Simulation summary

Crystal	Space group	System	experimental value	Theory	Remark	Result
SrLuPt2Ga2	P-3m1	-	-	AM05	-	atomic volume 21.0 Å^3/atom
VS	P-6m2	on the lattice of TiS	-	TM	-	theoretical energy gap 0.00 eV
Ta3Al5	#65	-	-	GGA-PBEsol	without LO-TO splitting	highest optical phonon frequency at Γ 348 cm-1
Al2PSb	P3m1	+2% biaxial strain in the (0001) plane	-	SCAN0	-	theoretical smallest direct gap 1.695 eV; E_strain 9.512 meV atom⁻¹; average in-plane normal stress (+ tensile, − compressive) 3.061 GPa
Al2ScGaN4	R3m	-	-	LDA (VWN)	-	theoretical smallest direct gap 2.183 eV
Ca3Tl3SeS2Cl3	#8	-	-	r2SCAN+rVV10	-	cell length a 7.060 Å; b 12.22 Å; c lattice constant 8.150 Å; ρ 4.847 g cm⁻³; average nearest-neighbor distance 2.843 Å; angle between the a and c axes of the conventional cell 106.8 degrees
Zr2VSe3Te3	P3m1	-	-	r2SCAN+rVV10	without LO-TO splitting	highest optical phonon frequency at Γ 259 cm-1
Mo2RuNi	P4/mmm	-	-	BLYP	-	atomic volume 14.6 Å^3/atom
KAlSiO4	#82	-	KAlSiO4 (P63): volume = 14.32 Å³/atom (diffraction)	r²SCAN	-	atomic volume 15.4 Å^3/atom
Cu	#225	(110) biaxial strain, ε = +1%	unstrained Cu (Fm-3m): band gap = 0 eV (a metal, no gap)	HSE12	-	theoretical energy gap 0.00 eV
Cs2Li4AsSb	#25	-	-	PET-MAD-S 1.6 (machine-learned potential)	-	min. optical phonon freq. at Γ (imag. as negative) 35.94 cm-1
MgO2	#205	+3% axial strain in the [001] direction	-	GGA-PBEsol	without LO-TO splitting	highest optical phonon frequency at Γ 895 cm-1
Cd2MgS2Te	#156	-	-	PET-OMAD-S (machine-learned potential)	-	E_f -0.73 eV per atom
MgZr4Ag	#123	-	-	GGA-PBEsol	-	room-temperature resistivity 47.2 μΩ-cm
Sr2Ca2Bi2S	#139	-	-	GGA-PBEsol	-	elastic modulus C13 13.43 GPa; elastic modulus C33 85.49 GPa; elastic modulus C44 18.11 GPa; ν_VRH 0.228; longitudinal acoustic velocity (polycrystalline average) 3.749 km/s; speed of sound (shear waves, polycrystal) 2.225 km/s
Sc2S2Te	#160	-	-	rVV10	-	atomic volume 24.0 Å^3/atom